rVV10 gives C38H22 [P21/c] (at 2 GPa) (remark: doubtful: the cell isn't fully relaxed) a computed minimum direct band gap of 1.281 eV.

HSE predicts that ZrO₂ [P4₂/nmc, no. 137] has an average volume per atom of 11 A^3/atom. In experiments on ZrO2 (P42/nmc), the volume is 11.16 Å³/atom (diffraction).

SevenNet-0 (machine-learned potential) predicts that Zn₂MgSeTe₂ [Immm, no. 71] (remark: without LO-TO splitting) has a maximum zone-center phonon frequency (no LO-TO splitting) of 205 cm⁻¹.

SevenNet-0 (machine-learned potential) gives Sn2CSi5 [Cmm2] a GH of 30.55 GPa, an isotropic Young's modulus in the Voigt–Reuss–Hill (VRH) scheme of 81.20 GPa, a Voigt-Reuss-Hill Poisson ratio ν_VRH of 0.329, an estimated Vickers hardness (empirical correlation) of 4.613 GPa, a vL (polycrystal) of 5.507 km s⁻¹ and a shear sound speed (polycrystalline) of 2.780 km s⁻¹.

MACE-MPA-0 (machine-learned potential) gives VO₂ [C2/m, no. 12] (fixed MnO₂ cell) a GH of 35.63 GPa, an isotropic Young's modulus in the Voigt–Reuss–Hill (VRH) scheme of 100.0 GPa, a Voigt-Reuss-Hill Poisson ratio ν_VRH of 0.404, a vL (polycrystal) of 7.074 km s⁻¹, a shear sound speed (polycrystalline) of 2.843 km s⁻¹ and a Debye temperature from elastic constants of 439.0 K. As measured, unstrained VO2 (semiconducting (low-temperature), P21/c) has a Debye temperature of 750 K (150 to 300 K, calorimetric, heat capacity).

mTASK predicts that C₆H₁₀Cl₄N₄Pd [P1̄, no. 2] (fixed C₆H₁₀Cl₄N₄Ni cell) has a computed band gap of 2.6 eV.

r²SCAN predicts that Rh3Ni5 [I-4m2] has a magnetic moment of 0.9 Bohr magnetons per atom.

HSE06+D3 predicts that C₆FCl₂N₃O₆ [C2, no. 5] (under an applied pressure of 1.5 GPa) has a me* of 2.79 m₀.

PET-OMat-S (machine-learned potential) predicts that Mo₂Ge₃ [C2/m, no. 12] has an average volume per atom of 16 A^3/atom.

GGA-PBEsol predicts that VPdAu [Pmmm] (-2% uniaxial strain along [001]) has an average volume per atom of 15 A^3/atom.

LAK gives InSiO₃ [P3̄1m, no. 162] a me* of 0.36 m₀.

PET-OMAD-S+D3(BJ) (machine-learned potential) gives anti-ReO3 Cu₃N (+1.6% (110) biaxial strain) a total energy per atom referenced to zero strain of 3.585 meV per atom and an average in-plane stress (σxx + σyy)/2 (tensile > 0) of 2.711 GPa.

PET-OMat-S (machine-learned potential) gives NaLa2TlSe4 [P2/m] an E_f of -1.6 eV/atom.

MEAM (force field) predicts that Cr3Fe [Pm-3n] has a GH of 92.86 GPa, an isotropic Young's modulus in the Voigt–Reuss–Hill (VRH) scheme of 239.2 GPa, a second-order elastic constant C11 of 376.4 GPa, a second-order elastic constant C12 of 94.30 GPa, a second-order elastic constant C44 of 69.76 GPa and a Voigt-Reuss-Hill Poisson ratio ν_VRH of 0.288.

HSEsol predicts that C₇H₇N₅O₂S [P1̄, no. 2] (under an applied pressure of 3 GPa) has a computed band gap of 4.6 eV.

SCAN+rVV10 predicts that NiPdPt₂Mn₂ [P4mm, no. 99] has a magnetic moment of 1.7 Bohr magnetons per atom.

PET-MAD-S 1.6 (machine-learned potential) gives Pt2SbN3 [P21] (remark: doubtful: it relaxed to a cell whose proportions differ from the given one's by over 8%) an average volume per atom of 15 A^3/atom.

HSE predicts that Ba3HfZr2As6 [C2/m] (on the lattice of Ba3HfZr2P6) has a computed band gap of 0.0 eV.

r²SCAN gives Sc4AuCu2Zn [R-3m] a bulk elastic modulus of 97 GPa.

GGA-PBEsol gives BiZnSrF [P4/nmm, no. 129] (+1% (001) biaxial strain) a total energy per atom referenced to zero strain of 1.115 meV per atom and an average in-plane stress (σxx + σyy)/2 (tensile > 0) of 0.797 GPa.

HSEsol gives Li7Cu [Pmmm] a computed band gap of 0.0 eV.

r²SCAN predicts that Cd₆Mg₂S₅Se₃ [P3m1, no. 156] (fixed Mg₂Zn₆S₅Se₃ cell) has a computed minimum direct band gap of 1.629 eV.

DFT-LDA predicts that MoGeO2 [P3m1] has a D(E) averaged from about 0.2 eV below to about 0.2 eV above EF of 0.351 states/eV per atom and an average band velocity magnitude at EF of 5.893 10⁵ m/s.

TM gives AlGaTe2 [Cm] (+3% biaxial strain in the (001) plane, other dimensions held) a computed minimum direct band gap of 0.810 eV.